DFT results

wurtzite InAs (space group P63mc) was studied in PBEsol, where its volume equals 28 Å³ per atom. Experiment gives InAs (F-43m) a volume of 27.79 Å³/atom (diffraction).